Calculated properties

CuAgHgSnSe4 (I-4) by HSE -> hole mass (harmonic mean over directions) 0.125 m_e, energy of mixing from Cu2HgSnSe4 and Ag2HgSnSe4 in the I-42m structure 1.645 meV/atom
YFeAl2 (Cmcm) by optB86b-vdW (remark: doubtful: it includes the strain energy of another functional's geometry) -> formation energy -0.38 eV/atom
ordered Zr$_{1.5}$Ti$_{0.5}$N$_2$O (Amm2) by GGA-PBEsol (remark: doubtful: it relaxed to a cell whose proportions differ from the given one's by over 8%) -> hole mass (harmonic mean over directions) 0.564 m_e, shear modulus (Hill average) 39.12 GPa, Young's modulus (Hill average) 108.5 GPa, highest zone-centre vibration of the computed cell 844.4 cm⁻¹, energy of mixing from Zr2N2O and Ti2N2O in the I4/mmm structure 22.52 meV/atom, Poisson's ratio (Hill average) 0.387
MgS (P42/mnm) by GGA-PBEsol -> bulk modulus 52 GPa; vs experiment: MgS (Fm-3m): bulk modulus = 78.9 GPa (powder, high-pressure equation of state)
ordered Ge$_{0.5}$Sn$_{0.5}$VC (P3m1) by GGA-PBEsol (remark: doubtful: the cells may be in different spin or electronic states, so their differences needn't come from the stated change) -> formation energy 0.68 eV/atom
Cd$_2$HfZn$_3$ (P4/mmm) by PET-OMAD-S (machine-learned potential) -> formation energy -0.04 eV/atom
ScZrGe$_4$ (F$\bar{4}$3m) by r²SCAN -> volume 18.5 Å³/atom
MgCoSb (F$\bar{4}$3m) by GGA-PBEsol -> density of states within about 0.4 eV of the Fermi level 0.876 states/eV per atom
SnAuAgIn (P4$_2$/mmc) by r2SCAN+SOC -> volume 20.9 Å³/atom
AgReO4 (I41/a) by GGA-PBEsol (remark: doubtful: the pseudopotential, basis or grid may have caused an error) -> lattice constant a 5.342 Å, mean distance to the nearest neighbour 1.873 Å; vs experiment: a = 5.377, c = 11.801 Å (295 K, neutron powder diffraction)
In$_2$C$_3$N$_6$ (R32) by DFT-LDA -> mean electronic relative permittivity 4.285, long-wavelength refractive index (mean over directions) 2.070, birefringence (extraordinary less ordinary index) 0.681
Co$_2$SnGe$_2$ (P$\bar{3}$m1), on the lattice of Co2GaGe2 by GGA-PBEsol -> phonon-limited resistivity at 300 K 32.1 μΩ cm
ordered PbS$_{0.5}$Se$_{0.5}$ (R$\bar{3}$m) by r²SCAN -> elastic constant C33 80.27 GPa, elastic constant C44 45.74 GPa, Poisson's ratio (Hill average) 0.264, longitudinal speed of sound in a polycrystal 3.509 km/s, transverse speed of sound in a polycrystal 1.988 km/s, elastic Debye temperature 216.6 K
Hf$_3$SeS$_4$Te (P1) by rVV10 -> hole mass (harmonic mean over directions) 0.423 m_e, shear modulus (Hill average) 21.34 GPa, Young's modulus (Hill average) 52.71 GPa, highest zone-centre vibration of the computed cell 301.2 cm⁻¹, energy of mixing from Hf3Se5Te and Hf3S5Te in the R3 structure 0.262 meV/atom, Poisson's ratio (Hill average) 0.235
PtBiS (P2$_1$3) by PET-OMAD-S (machine-learned potential) -> volume 20.7 Å³/atom
Ba$_4$TeSI$_2$ (P2/m) by GGA-PBEsol -> formation energy -1.80 eV/atom